Computed values

Task: estimate the PBEsol result for a (110) film of dimanganese arsenide (Mn2As) (about 8 Å thick) (remark: doubtful).
Answer: a 3.861 angstrom, unit-cell parameter b 5.461 angstrom, mean nearest-neighbour distance 2.332 angstrom and thickness t measured between outermost atomic centres 6.090 angstrom

Q: What does r2SCAN give for Au substituting for Cu in SrCuGe (P4/nmm) (1 in 8)?
A: The a is 4.398 angstrom, the c-axis lattice parameter is 7.069 angstrom, the avg. dopant–NN distance (4 neighbors) is 2.645 angstrom and the volume change per atom is 1.530 %.

Task: estimate the r2SCAN result for Sn(Al) in AuAl intermetallic (P-31m) (1 in 18).
Answer: a 7.427 angstrom, c-axis lattice parameter 4.820 angstrom, avg. dopant–NN distance (5 neighbors) 2.762 angstrom and volume change per atom 2.042 %

Experimentally, Eu2O3 (C2/m) has a = 14.12 Å (monoclinic B-type, C2/m setting, on the paper's own axes).
Task: estimate the PBEsol result for Eu2O3 (C2/m).
Answer: a 13.98 angstrom, unit-cell parameter b 3.584 angstrom and c-axis lattice parameter 8.726 angstrom

Q: What does r2SCAN give for Ag(Sn) (site 1 of 2) in MgPbSnS3 (magnesium lead tin sulfide) (P3m1) (1 in 8)?
A: The a is 3.954 angstrom, the c-axis lattice parameter is 20.03 angstrom, the avg. dopant–NN distance (6 neighbors) is 2.856 angstrom and the volume change per atom is -1.573 %.

Q: What does PBEsol give for Cu(Ni) in Tb2NiAs2 (terbium nickel arsenide) (P63/mmc) (1 in 6)?
A: The a is 4.063 angstrom, the c-axis lattice parameter is 14.04 angstrom, the avg. dopant–NN distance (3 neighbors) is 2.368 angstrom and the volume change per atom is 0.515 %.

Q: What does PBEsol give for K substituting for Rb in RbUO3 (Pm-3m) (1 in 8)?
A: The a is 4.307 angstrom, the avg. dopant–NN distance (12 neighbors) is 3.029 angstrom and the volume change per atom is -0.217 %.

Q: What does r2SCAN give for AuAg3 intermetallic (C2/m)?
A: The a is 9.613 angstrom, the unit-cell parameter b is 2.900 angstrom, the c-axis lattice parameter is 5.043 angstrom, the ρ_calc is 12.47 g/cc, the mean nearest-neighbour distance is 2.890 angstrom and the cell angle beta (conventional cell) is 99.60 degrees.